First-principles data

formula	space group	case	method	remark	calculated band gap [eV]	measured
Na₂AgAsSe₄	I-4, tetragonal	-	HSE	-	1.62	-
Ga₄Te₃Se	P3m1, trigonal	-	r2SCAN+rVV10	-	0.71	-
Sc₃Tl₂InTe₆	C2/m, monoclinic	-	HSE	-	0.42	-
Mo₃S₅Se	P3m1, trigonal	-	HSE06+D3(BJ)	-	1.08	-
Mg₂ZnO₃	P4₂/mmc, tetragonal	-	HSE	-	3.72	-
silicon monophosphide	R-3m, rhombohedral	(0001) in-plane biaxial strain of +2%	rev-vdW-DF2	-	0.25	unstrained SiP (Cmc21): band gap 1.71 eV
Mg₃Y₂Hf	P4/mmm, tetragonal	-	rMS-RPBEl	-	0.00	-
La5LuIn2N2	I4/mmm	-	GGA-PBEsol	-	0.00	-
CsIF6	R-3	-1% biaxial strain in the (10-10) plane	evGW0@r2SCAN	-	7.36	-
NbMoSeTe3	P3m1	-3% biaxial strain in the (0001) plane	PBEsol+DMFT	-	0.00	-
WMoRh₂	Pmmm, orthorhombic	-	HISS	-	0.00	-
Sc₂GaN₃	P-3m1, trigonal	(0001) in-plane biaxial strain of +1%	PBE0-1/3	-	3.20	-
BaInAu₂Zn	I-4m2, tetragonal	-	r2SCAN-L	-	0.00	-
Mg₃Ge₂CN₆	C2/m, monoclinic	-	optB88-vdW	-	1.63	-
Ca₂Cu₂In	Immm, orthorhombic	using the Ba₂Cu₂In cell parameters	HSE	-	0.00	-
rutile germanium oxide	-	-	GW (G0W0 from r2SCAN)	-	4.21	band gap 4.68 eV (rutile, 10 K, optical absorption)
CaCu₂Au₃	P6/mmm, hexagonal	-	PBEsol+D3(BJ)	-	0.00	-
Mg₂Sn₃S₃Se₂	R-3m, rhombohedral	using the Mg₂Pb₃S₃Se₂ cell parameters	HSE	-	0.59	-
OsPSb	Pmn2₁, orthorhombic	using the OsAsSb cell parameters	B1WC	-	1.07	-
CuAg₃	P-6m2, hexagonal	-	MS-PBEl	-	0.00	-
Na₂LiAu₃C₆	R32, rhombohedral	-	GGA-PBEsol	doubtful: two programs disagree under PBEsol	1.62	-
HfFe₅	Cmmm, orthorhombic	-	r²SCAN	-	0.00	-
BaAg₂Pb₂	I4/mmm, tetragonal	-	HSE12s+SOC	-	0.00	-
Pb4STe3	C2/m	-	LC-ωPBE	-	4.73	-
Ca4SnTe5	I4/mmm	-	LDA (VWN)	-	0.73	-
Be₂SnSiAs₄	I-4, tetragonal	(110) plane strained biaxially by +1.6%, remaining dimensions unchanged	HSE	-	1.26	-
B₅P₄Sb	Imm2, orthorhombic	-	HSE	-	1.17	-
KBrCl₂	R-3m, rhombohedral	-	HISS	-	4.32	-
MgIn2Cl4	C2/m	-	HSE	-	3.16	-
CaZnAl₄	F-43m, cubic	-	HSE	-	0.00	-
Sr₂AgAuPSb	Cm, monoclinic	-	HSE	-	0.00	-
SiGe	Imm2, orthorhombic	(001) in-plane biaxial strain of -1.6%	GW (G0W0 from r2SCAN)	-	0.55	Si0.5Ge0.5 (alloy, amorphous): optical gap 1.43 eV (film, hydrogenated a-Si,Ge:H, about 50 at.% Ge, magnetron sputtered, Tauc plot)